GeSi3 (P2/m)
functional: DFT (r2SCAN)
calculated smallest direct gap: 0.617 eV

PtLaSb (#216)
functional: HSEsol
calculated smallest direct gap: 0.760 eV

RbC2O2 (#12), using the CsC2O2 cell parameters
functional: HISS+SOC
calculated smallest direct gap: 4.805 eV

YBaSe2F (#123), -3% (001) biaxial strain
functional: HISS
calculated smallest direct gap: 3.088 eV

Ga2TeS (#160), at p = 4 GPa
functional: HSE06+D3(BJ)
calculated smallest direct gap: 1.168 eV

Al3InSc2N6 (#156), using the Sc2GaAl3N6 cell parameters
functional: DFT (r2SCAN)
calculated smallest direct gap: 2.427 eV

Al3Ga2InSb6 (#156), at p = 4 GPa
functional: hybrid DFT (HSE06)
calculated smallest direct gap: 1.019 eV

AlBP2 (#115)
functional: hybrid DFT (HSE06)
calculated smallest direct gap: 1.576 eV

AlInS3 (#160), +0.75% (0001) biaxial strain
functional: vdW-DF2
calculated smallest direct gap: 1.288 eV

K2TlVSe4 (I-42m), -2% uniaxial strain along [001]
functional: LAK
calculated smallest direct gap: 1.696 eV

Zn2P2O7 (C2/c)
functional: DFT (PBEsol)
calculated smallest direct gap: 3.783 eV

ZnMg5O6 (#123), at p = 3 GPa
functional: r²SCAN0
calculated smallest direct gap: 6.942 eV

Al3GaN4 (#215), -0.75% (001) biaxial strain
functional: GW (G0W0@r²SCAN)
calculated smallest direct gap: 5.009 eV
measured: Al3GaN4 (alloy, P63mc): band gap 5.2 eV (film, doped, 295 K, photoluminescence)

GaAuSe2 (#5), using the AuInSe2 cell parameters
functional: evGW0@PBEsol
calculated smallest direct gap: 1.291 eV

InRbBr6 (#1)
functional: DD-r²SCANH
calculated smallest direct gap: 5.019 eV

Sc2BiLaO6 (#44)
functional: hybrid DFT (HSE06)
calculated smallest direct gap: 4.222 eV